First-principles data

- trigonal TaMo₃S₄Se₂Te₂ [No. 156]: optB88-vdW density of states within about 0.4 eV of the Fermi level 0.377 states/eV per atom
- rock salt lead telluride, uniaxially strained by +2.25% along [110]: r2SCAN+SOC volume 35.0 Å³ per atom [measured: unstrained PbTe (Fm-3m): volume 33.61 Å³/atom (298 K, diffraction)]
- Cu2O [Pn-3m], +1% biaxial strain in the (110) plane: GGA-PBEsol energy relative to the unstrained cell 0.247 meV/atom, mean in-plane stress, positive in tension 0.327 GPa
- trigonal ordered Hf₀.₇₅Ti₀.₂₅P [No. 156], pressurized to 2.5 GPa: HSE06 hybrid DFT density of states within about 0.2 eV of the Fermi level 0.201 states/eV per atom